formula, space group, functional, result, expt.
MgCoIn4 intermetallic, Pmma, r2SCAN, largest sphere-integrated spin magnetic moment 0.34 Bohr magnetons, -
Y4In3 intermetallic, R-3, r2SCAN, largest sphere-integrated spin magnetic moment 0.54 Bohr magnetons, -
CrPd6Bi intermetallic, P4/mmm, r2SCAN, largest sphere-integrated spin magnetic moment 3.45 Bohr magnetons, -
Ba6Y2PtRu3O18, P3m1, r2SCAN, largest sphere-integrated spin magnetic moment 1.46 Bohr magnetons, -
silver ruthenium oxide Ag3RuO4, P4_122, r2SCAN, largest sphere-integrated spin magnetic moment 1.45 Bohr magnetons; min E(other magnetic orders) − min E(altermagnetic orders) -3.5 meV per magnetic atom, -
strontium cobalt oxide SrCoO3, C222_1, r²SCAN+U, largest sphere-integrated spin magnetic moment 0.96 Bohr magnetons; mean spin splitting ⟨ΔE_s⟩ of the filled bands (topmost 1 eV) 0.014 eV; avg. spin splitting (CBM to CBM + 1 eV) 0.022 eV; min E(other magnetic orders) − min E(altermagnetic orders) 2.9 meV per magnetic atom, "SrCoO3 (cubic perovskite, Pm-3m): ordered moment = 2.1 μB (polycrystal, for Co, electrochemical synthesis)"
VBr2Cl, Cmcm, r²SCAN+U+rVV10, largest sphere-integrated spin magnetic moment 1.73 Bohr magnetons; min E(other magnetic orders) − min E(altermagnetic orders) -0.2 meV per magnetic atom, -
Mn3RuN, Pmmm, r2SCAN, largest sphere-integrated spin magnetic moment 3.06 Bohr magnetons, -
vanadium selenide VSe2, R3m, r²SCAN+rVV10, largest sphere-integrated spin magnetic moment 1.05 Bohr magnetons, -
CrON, C2/m, r2SCAN, largest sphere-integrated spin magnetic moment 1.70 Bohr magnetons, -
MgPtIrO6, P-31c, r2SCAN, largest sphere-integrated spin magnetic moment 0.99 Bohr magnetons, -
CuO, I4/m, r²SCAN+U, largest sphere-integrated spin magnetic moment 0.64 Bohr magnetons; min E(other magnetic orders) − min E(altermagnetic orders) -38 meV per magnetic atom, "CuO (monoclinic tenorite, AF1 collinear AFM phase, C2/c): ordered moment = 0.68 μB (for Cu, neutron diffraction)"